formula, space group, system, measured, functional, remark, result
cubic C₆Y, #221, -, -, DFT (r2SCAN), -, density of states within about 0.2 eV of the Fermi energy 0.295 states/eV per atom
La2Au4AgPb, R-3m, -, -, DFT-PBE, -, density of states within about 0.2 eV of the Fermi energy 0.398 states/eV per atom
trigonal Hf₂S₃Se₃Ta, #156, -, -, PBE+D3(BJ), -, density of states within about 0.2 eV of the Fermi energy 0.290 states/eV per atom
orthorhombic Ag₆SbSi, #25, -, -, DFT (r2SCAN), -, density of states within about 0.2 eV of the Fermi energy 0.231 states/eV per atom
orthorhombic ClOV, #59, "ε_biax = -2.4% in the (001) plane, all other strains zero", "unstrained ClOV (Pmmn): ordered moment 1.3 μB (for V, 2 K, neutron powder diffraction)", DFT (LDA), -, density of states within about 0.2 eV of the Fermi energy 1.032 states/eV per atom; spin polarization near the Fermi level 100 %; max. atomic spin moment m_s 1.788 Bohr magnetons
tetragonal Cd₂CeIn₃Rh, #115, +2% biaxial strain parallel to (100), -, DFT-PBEsol, -, density of states within about 0.2 eV of the Fermi energy 1.320 states/eV per atom; spin polarization near the Fermi level 57.44 %; max. atomic spin moment m_s 0.540 Bohr magnetons; strain energy 7.543 meV/atom; mean in-plane stress σ_∥ (positive = tensile) 2.758 GPa
hexagonal ClGa₂Sb, #187, at a pressure of 2 GPa, -, rSCAN, -, density of states within about 0.2 eV of the Fermi energy 0.263 states/eV per atom
Ca2RuTaO6, P4/mmm, -, -, DFT-PBE, -, density of states within about 0.2 eV of the Fermi energy 0.255 states/eV per atom; spin polarization near the Fermi level -45.56 %; max. atomic spin moment m_s 0.769 Bohr magnetons
rhombohedral Al₃Cu, #166, -, -, DFT (r2SCAN), doubtful, density of states within about 0.2 eV of the Fermi energy 0.347 states/eV per atom
trigonal MoNbSe₂Te₂, #156, -, -, DFT (r2SCAN), -, density of states within about 0.2 eV of the Fermi energy 0.531 states/eV per atom
orthorhombic NbSi₂Ti, #71, "-3.6% uniaxial deformation along [010], cell otherwise fixed", -, optB88-vdW, -, density of states within about 0.2 eV of the Fermi energy 0.533 states/eV per atom; average v_F 5.180 10⁵ m/s
trigonal Ba₂NbS₆Si, #164, -, -, DFT-PBEsol, -, density of states within about 0.2 eV of the Fermi energy 0.326 states/eV per atom
AgGaTeSe, Pm, -, -, DFT-PBEsol, -, density of states within about 0.2 eV of the Fermi energy 0.383 states/eV per atom
Pb2TeS, Fmmm, at 4 GPa, -, PW91, -, density of states within about 0.2 eV of the Fermi energy 0.306 states/eV per atom
tetragonal CuGaN₂Rb, #115, under uniaxial strain of +1% in the [001] direction, -, DFT-PBE, -, density of states within about 0.2 eV of the Fermi energy 0.791 states/eV per atom; strain energy 0.815 meV/atom; uniaxial stress (tension positive) 0.617 GPa
SSeTi, -, "sheet, -2.4% in-plane biaxial strain", -, DFT (LDA), -, "density of states within about 0.2 eV of the Fermi energy 0.332 states/eV per atom; strain energy 11.10 meV/atom; average in-plane stress σ_2D (+ tensile, − compressive) -2.258 N/m"
monoclinic Ge₃PdPt₃Si, #6, -1.5% biaxial strain parallel to (001), -, DFT-PBE, -, density of states within about 0.2 eV of the Fermi energy 0.306 states/eV per atom
hexagonal SZr, #194, -, -, LAK, -, density of states within about 0.2 eV of the Fermi energy 0.394 states/eV per atom; average v_F 3.838 10⁵ m/s
YHfNbAl, Pmm2, -, -, DFT-PBEsol, -, density of states within about 0.2 eV of the Fermi energy 1.235 states/eV per atom; average v_F 2.692 10⁵ m/s
Ag2PdPbO4, I-4m2, -, -, AM05, -, density of states within about 0.2 eV of the Fermi energy 0.438 states/eV per atom
rhombohedral Au₂In₃Pd, #160, -, -, RPBE, -, density of states within about 0.2 eV of the Fermi energy 0.394 states/eV per atom
monoclinic ordered Zr₀.₅Ti₀.₅SeTe, #10, -2.4% biaxial strain parallel to (001), -, PBE+D3(BJ), -, density of states within about 0.2 eV of the Fermi energy 0.305 states/eV per atom; strain energy 8.757 meV/atom; mean in-plane stress σ_∥ (positive = tensile) -2.186 GPa
cubic CoTi, #221, -, -, RPBE, -, density of states within about 0.2 eV of the Fermi energy 0.826 states/eV per atom; average v_F 3.561 10⁵ m/s; spin polarization near the Fermi level 56.03 %; max. atomic spin moment m_s 1.023 Bohr magnetons
Bi2RuFeO6, Pmm2, -, -, DFT (r2SCAN), doubtful, density of states within about 0.2 eV of the Fermi energy 0.337 states/eV per atom; spin polarization near the Fermi level -65.84 %; max. atomic spin moment m_s 3.778 Bohr magnetons
tetragonal BCuGaSe₄, #82, -, -, PBEsol+D3, -, density of states within about 0.2 eV of the Fermi energy 0.441 states/eV per atom
Ti2TaCo3, P4/mmm, on the lattice of Ti2TaRu3, -, DFT-PBEsol, -, density of states within about 0.2 eV of the Fermi energy 1.018 states/eV per atom; spin polarization near the Fermi level 34.68 %; max. atomic spin moment m_s 1.211 Bohr magnetons
rhombohedral HgPbTe₂, #166, at a pressure of 4 GPa, -, DFT (r2SCAN), -, density of states within about 0.2 eV of the Fermi energy 0.318 states/eV per atom; average v_F 7.100 10⁵ m/s
tetragonal HfNa₂O₄V, #123, -, -, LAK, -, density of states within about 0.2 eV of the Fermi energy 0.223 states/eV per atom; spin polarization near the Fermi level 70.22 %; max. atomic spin moment m_s 2.257 Bohr magnetons
trigonal AgCu₂Sn, #156, -, -, vdW-DF-cx, doubtful, density of states within about 0.2 eV of the Fermi energy 0.317 states/eV per atom
orthorhombic Fe₃Ni₃Pt₂, #47, +0.5% biaxial strain parallel to (010), -, DFT-PBEsol, -, density of states within about 0.2 eV of the Fermi energy 0.712 states/eV per atom; spin polarization near the Fermi level -43.34 %; max. atomic spin moment m_s 2.856 Bohr magnetons; strain energy 0.557 meV/atom; mean in-plane stress σ_∥ (positive = tensile) 1.473 GPa
trigonal N₃Sc₂Y, #164, -4.5% biaxial strain parallel to (0001), -, DFT-PBEsol, -, density of states within about 0.2 eV of the Fermi energy 0.047 states/eV per atom; strain energy 73.99 meV/atom; mean in-plane stress σ_∥ (positive = tensile) -22.84 GPa
orthorhombic Co₂FePt, #25, "+2.4% uniaxial deformation along [010], cell otherwise fixed", -, AM05, -, density of states within about 0.2 eV of the Fermi energy 0.941 states/eV per atom; spin polarization near the Fermi level -60.02 %; max. atomic spin moment m_s 2.767 Bohr magnetons